Crystal	Symmetry	Case	Method	Remark	Result	expt.
SnSiO4	C2, no. 5	-0.8% uniaxial deformation along [010]	DFT (LDA)	-	mean electron effective mass 0.71 electron masses	-
PbAs2S2Te2	R-3m, no. 166	-	rVV10	without LO-TO splitting	highest zone-center phonon frequency 239 cm⁻¹	-
Zn2PI	P-6m2	at 0.5 GPa	revPBE	-	volume 22 Å³ per atom	-
KAgSeO6	P312	at 12 GPa	DFT (PBE)	-	hole mass (harmonic mean over directions) 2.992 m_e	-
LiNiOS	R3m, no. 160	at 4 gigapascals	RPBE	-	volume 11 Å³ per atom	-
B2 TiZn	-	-	DFT (r2SCAN)	-	volume 15 Å³ per atom	-
cubic perovskite PbSnO3	-	at 5 gigapascals	SevenNet-l3i5 (machine-learned potential)	-	volume 14 Å³ per atom	PbSnO3 (Fd-3m) at ambient pressure: volume = 15.39 Å³/atom (diffraction)
SnMgO2	Imma, no. 74	-	DFT (PBE)	-	theoretical smallest direct gap 1.973 eV	-
HfZr2VS8	Amm2, no. 38	-	DFT (PBEsol)	-	spin polarisation near the Fermi level 89.58 %; largest spin moment on one atom 1.189 μB	-
tetragonal Cu2HgI4	-	+2.4% uniaxial deformation along [110]	PET-MAD-S 1.6+D3(BJ) (machine-learned potential)	-	volume 32 Å³ per atom	unstrained Cu2HgI4 (I-42m): volume = 32.45 Å³/atom (diffraction)
MgCuZn2O4	Cm, no. 8	-	MACE-MPA-0 (machine-learned potential)	-	lowest optical phonon at the zone centre (negative if imaginary) 82.14 cm⁻¹	-
W	Im-3m	-	CHGNet 0.3.0 (machine-learned potential)	-	bulk modulus 264 GPa	bulk modulus = 323 GPa
Mo2GeSi3	Amm2, no. 38	-	SevenNet-0 (machine-learned potential)	-	volume 14 Å³ per atom	-
TaSi3C4	P3m1, no. 156	-	SevenNet-0 (machine-learned potential)	-	lowest optical phonon at the zone centre (negative if imaginary) 91.23 cm⁻¹	-
CoPtNi2	R-3m, no. 166	-	vdW-DF	-	formation energy 0.0 eV per atom	-
Sc2GaN3	P-3m1	-	DFT (LDA)	-	volume 10 Å³ per atom	-
gamma′-TiCo3	-	-	DFT (PBE)	-	density of states within about 0.2 eV of the Fermi level 1.124 states/eV per atom; mean Fermi velocity 2.378 10⁵ m/s; spin polarisation near the Fermi level -75.18 %; largest spin moment on one atom 1.105 μB	-
LaAlO3	Imma, no. 74	-	DFT (r2SCAN)	-	theoretical band gap 4.3 eV	LaAlO3 (perovskite): band gap = 5.6 eV (d-state bandgap)
SiGe7	Pmm2, no. 25	-	DFT (r2SCAN)	-	lowest optical phonon at the zone centre (negative if imaginary) 80.51 cm⁻¹	-
HfSi2	Fm-3m, no. 225	-	DFT (PBEsol)	-	density 6.594 g/cm³; mean distance to the nearest neighbour 2.677 Å; lattice constant a 6.183 Å; shortest distance from Hf to another atom 2.677 Å	HfSi2 (orthorhombic, Cmcm): density = 8.03 g/cm³ (theoretical (X-ray) density)
Ni4SiGe3	Pm, no. 6	-	DFT (r2SCAN)	-	lattice constant a 5.287 Å; lattice constant b 3.396 Å; lattice constant c 5.764 Å; density 7.713 g/cm³; mean distance to the nearest neighbour 2.310 Å; β of the conventional cell 90.02 °	-
HgZn3S3Te	Cm, no. 8	+1.5% uniaxial deformation along [001]	Stillinger-Weber (force field)	-	energy relative to the unstrained cell 1.300 meV/atom; uniaxial stress, positive in tension 1.192 GPa	-
AlBSb2	R3m, no. 160	-	SCAN	-	density of states within about 0.2 eV of the Fermi level 0.025 states/eV per atom	-
ZnCdGeSiO6	R3, no. 146	+3% uniaxial deformation along [0001]	DFT (PBEsol)	doubtful	hole mass (harmonic mean over directions) 2.218 m_e	-